quadruple perovskite YCu3Fe4O12 (Im-3): theory against experiment

Volume
- calculated, r2SCAN: 9.65 Å³/atom
- calculated, r2SCAN+U: 9.99 Å³/atom
- experiment: 9.76 Å³/atom (300 K, diffraction)